DFT results

formula & space group & case & method & result & lab value \\
\hline
rhombohedral Ba3ZnSe4 & R-3c & +1.6% strain along the [0001] axis, no transverse cell relaxation & evGW@r2SCAN & E_onset (α = 10 μm⁻¹) 3.945 eV; reflectivity at 589 nm 15.08 %; refractive index at 589 nm 2.269; extinction coefficient k at 589 nm 0.000; refractive index at 193 nm 2.798; extinction coefficient k at 193 nm 1.491 & - \\
Hf5ZrSe8 & P1 & -0.5% uniaxial strain along [001] & MVS & DOS near E_F (about ±0.4 eV) 0.431 states/eV per atom & - \\
orthorhombic Ag4Sn2BiSb & F222 & - & HSE12s & theoretical electronic band gap 0.00 eV & - \\
coesite (SiO2) & C2/c & -2% biaxial strain in the (100) plane & r2SCAN & cell volume per atom 11.1 Å³ per atom & unstrained SiO2 (C2/c): volume = 11.39 Å³/atom (diffraction) \\
tetragonal Cs2RbFeF6 & I4/m & magnetic moments reversed on every other (001) plane & r2SCAN & net magnetization 0.00 Bohr magnetons per atom & - \\
orthorhombic nickel digermanide & Cmce & +2% equibiaxial strain in (010) & PBEsol & cell volume per atom 15.1 Å³ per atom & - \\
monoclinic TeAsBr & C2/m & - & r2SCAN+D3(BJ) & orientationally averaged effective hole mass (harmonic average) 0.639 m_0 & - \\
tetragonal Mn2Ga5 & P4/mbm & +2.4% equibiaxial strain in (110) & PBEsol+DMFT & maximum dynamically screened moment of a d shell in the paramagnetic state 2.192 μ_B; largest instantaneous d-electron local moment 2.767 μ_B & - \\